formula & space group & system & experimental value & theory & remark & result \\
\hline
Nb & P6/mmm & - & Nb (Im-3m): bulk modulus = 170 GPa & r2SCAN meta-GGA & - & incompressibility 171 GPa \\
Ca3 Cl2 Cu3 O6 Y1 & I4mm & - & - & r²SCAN+rVV10 & - & ΔE$_{f}$ -2.33 eV atom⁻¹ \\
Ca1 Fe2 Ni3 & P6/mmm & - & - & r2SCAN meta-GGA & - & ΔE$_{f}$ -0.08 eV atom⁻¹ \\
Cu1 K1 Nd2 S4 & Cmcm & - & - & r2SCAN meta-GGA & - & shear modulus 30 GPa; Young's modulus of elasticity 75 GPa \\
In & Cmce & - & In (I4/mmm): mean surface energy = 0.63 J/m² (generally measured just below melting point) & r²SCAN+rVV10 & with most of the surface rearranged & weighted surface energy of the Wulff shape 0.64 J/m^2; area fraction of the dominant facet family in the Wulff shape 20 %; ECS flatness 1.04; elongation of the equilibrium morphology 1.01; sphericity of the equilibrium crystal shape 0.97; energy of formation for a particle 5 nanometres in size 0.138 eV atom⁻¹ \\
Nb5V7O30 & P2 & - & - & r²SCAN+rVV10 & - & mean atomic volume 12.6 Å³ per atom \\
Cs1 Ge1 Hf1 N3 Sc3 & Cmcm & - & - & DFT (PBEsol) & - & theoretical energy band gap 0.00 eV \\
holmium digallide (HoGa$_{2}$) & Imma & (103) face & - & r2SCAN meta-GGA & on (103), next to Ga and Ho & dissociation barrier of adsorbed H$_{2}$ (r2SCAN) 0.24 eV; DFT-r2SCAN transition-state energy for bond cleavage in H$_{2}$ 0.00 eV; dissociative chemisorption energy of H$_{2}$ with fragments on neighbouring sites at the r²SCAN level -0.65 eV \\